{"formula": "AlZr₂C", "sg": "Cmcm", "xc": "r2SCAN meta-GGA", "mean atomic volume [Å³/atom]": 17}
{"formula": "U₃O₈", "sg": "P3̄1m", "xc": "SevenNet-l3i5 (machine-learned potential)", "mean atomic volume [Å³/atom]": 14, "lab value": "volume = 15.12 Å³/atom (diffraction)"}
{"formula": "ordered NbSe₁.₇₅S₀.₂₅", "sg": "P3m1", "xc": "r2SCAN+D3(BJ)", "mean atomic volume [Å³/atom]": 22}
{"formula": "Sn₂ZnCdAs₄", "sg": "I4̄", "xc": "DFT (PBEsol)", "mean atomic volume [Å³/atom]": 27}
{"formula": "Nb₃Ti₂N₅", "sg": "I4/mmm", "xc": "DFT (PBEsol)", "mean atomic volume [Å³/atom]": 10}
{"formula": "Al₂Zn₂Fe₃Mn", "sg": "Fmmm", "xc": "PET-OMat-S (machine-learned potential)", "remark": "doubtful: it relaxed to a cell whose proportions differ from the given one's by over 8%", "mean atomic volume [Å³/atom]": 13}
{"formula": "Na2CdTiO4", "sg": "I-4", "xc": "DFT (PBEsol)", "mean atomic volume [Å³/atom]": 15}
{"formula": "Mo₂Ti₃Hf₃N₈", "sg": "P2/m", "xc": "PET-OMat-S (machine-learned potential)", "mean atomic volume [Å³/atom]": 11}
{"formula": "NiPtCo₂Fe₂", "sg": "P3̄m1", "xc": "EAM (force field)", "mean atomic volume [Å³/atom]": 11}
{"formula": "Hg₂CdTe₃", "sg": "Cc", "xc": "MACE-MPA-0 (machine-learned potential)", "mean atomic volume [Å³/atom]": 37}
{"formula": "SrRhSn", "sg": "P4/nmm", "xc": "DFT (PBEsol)", "mean atomic volume [Å³/atom]": 25}
{"formula": "Co₂La₂Ge₂N", "sg": "C2/m", "xc": "SevenNet-0 (machine-learned potential)", "mean atomic volume [Å³/atom]": 18}
{"formula": "half-Heusler ScNiSb", "sg": "F-43m", "xc": "PET-OMat-S (machine-learned potential)", "mean atomic volume [Å³/atom]": 19}
{"formula": "B-Ta2O5", "sg": "C2/c", "xc": "SevenNet-l3i5+D3(BJ) (machine-learned potential)", "mean atomic volume [Å³/atom]": 12, "lab value": "Ta2O5 (Pmmm): volume = 12.73 Å³/atom (diffraction)"}
{"formula": "BiSn₂In₂Sb", "sg": "Pm", "xc": "DFT (PBEsol)", "mean atomic volume [Å³/atom]": 29}
{"formula": "WTaN₂", "sg": "P3m1", "xc": "MACE-MPA-0 (machine-learned potential)", "mean atomic volume [Å³/atom]": 12}
{"formula": "SnGa₂Y₃Ge", "sg": "Cm", "xc": "HSE06 hybrid DFT", "mean atomic volume [Å³/atom]": 23}
{"formula": "CsZnInCl6", "sg": "P312", "xc": "r2SCAN meta-GGA", "mean atomic volume [Å³/atom]": 32}
{"formula": "MnCu₄Te₃Se", "sg": "Cm", "xc": "PET-OMat-S (machine-learned potential)", "mean atomic volume [Å³/atom]": 23}
{"formula": "Co6Fe3AlIn2", "sg": "Immm", "xc": "MACE-MPA-0 (machine-learned potential)", "mean atomic volume [Å³/atom]": 13}
{"formula": "spinel Ga₂MgO₄", "sg": "Fd3̄m", "xc": "SG4", "mean atomic volume [Å³/atom]": 10}
{"formula": "Zn₃PbSSe₃", "sg": "Pmm2", "xc": "BLYP", "mean atomic volume [Å³/atom]": 27}
{"formula": "Al₂Cu₂Ca", "sg": "P4/nmm", "xc": "r2SCAN meta-GGA", "mean atomic volume [Å³/atom]": 18}
{"formula": "Cd₂Pd₂Sr₂Ba", "sg": "C2/c", "xc": "PET-OMat-S (machine-learned potential)", "mean atomic volume [Å³/atom]": 31}
{"formula": "WTa₃STe₇", "sg": "Cm", "xc": "rev-vdW-DF2", "mean atomic volume [Å³/atom]": 26}
{"formula": "LiCuAg3Zn4", "sg": "Imm2", "xc": "r2SCAN+SOC", "mean atomic volume [Å³/atom]": 15}
{"formula": "AuAg₃Pt₄W₄", "sg": "I4mm", "xc": "r2SCAN meta-GGA", "mean atomic volume [Å³/atom]": 16}
{"formula": "ZnMg₄S₄Se", "sg": "Cm", "xc": "MACE-MPA-0 (machine-learned potential)", "mean atomic volume [Å³/atom]": 23}
{"formula": "Nb₂TaSe₆H₃", "sg": "Cm", "xc": "rVV10", "mean atomic volume [Å³/atom]": 17}
{"formula": "Ga₂Au₅PdSr₂", "sg": "P4mm", "xc": "r2SCAN meta-GGA", "mean atomic volume [Å³/atom]": 22}
{"formula": "BiSc₅Sb₃Te", "sg": "Cm", "xc": "DFT (PBEsol)", "mean atomic volume [Å³/atom]": 25}
{"formula": "NiPd₂CoFe₄", "sg": "P4mm", "xc": "PET-OMat-S (machine-learned potential)", "mean atomic volume [Å³/atom]": 13}